SiGe5N8 [Pm], neutral Si-on-Ge antisite (site 4 of 5), 28-atom cell, from the pure elements / DFT (PBE) (remark: doubtful: it includes the strain energy of another functional's geometry) / formation enthalpy -2.4 eV
TiWSi$_{4}$(110) slab [No. 22], 4.0 Å slab / MACE-MPA-0 (machine-learned potential) / surface energy σ 2.2 J/m2
BaHCl, slab model of the (100) surface, thickness ≈ 9 Å / PBE0@PBE / valence band maximum below the vacuum level 6.0 eV
PtPdSi$_{2}$(010) slab [No. 26], 12.2 Å slab / DFT (PBE) / surface energy σ 1.9 J/m2
rutile SnO2 [P42/mnm], (001) surface, 6.4 Å film / PBE0@PBE / calculated VBM–CBM gap 3.2 eV; vs measured: SnO2 (P42/mnm): band gap = 3.6 eV (n-type)
InAlPAs [No. 25] / optB88-vdW / calculated VBM–CBM gap 0.8 eV
TiNbO$_{4}$ [No. 65] / DFT-LDA (remark: doubtful) / D(E) averaged from about 0.4 eV below to about 0.4 eV above E$_{F}$ 0.471 states/eV per atom
Pb5Se2Te3 [C2/m] / DFT (PBEsol) / shortest interatomic distance 3.035 Å
ScInN2 [R-3m] / DFT (PBE) / bulk modulus B$_{0}$ 179 GPa
YCN [No. 12] / HSE06 hybrid DFT / calculated minimum direct band gap 2.265 eV
Zn2SSe [R3m], (11-20) surface, 5.8 Å film / PET-OMAD-S (machine-learned potential) / surface energy σ 0.5 J/m2
ilmenite-type MgGeO$_{3}$ [No. 148], neutral Ge vacancy, 40 atoms/cell / DFT (PBEsol) / calculated width of the largest electronic gap close to E$_{F}$ 3.229 eV / calculated energy separation between the highest filled and lowest empty states 0.000 eV; vs measured: undoped MgGeO3 (Pbca): optical gap = 5.68 eV (polycrystal, 295 K, diffuse reflectance)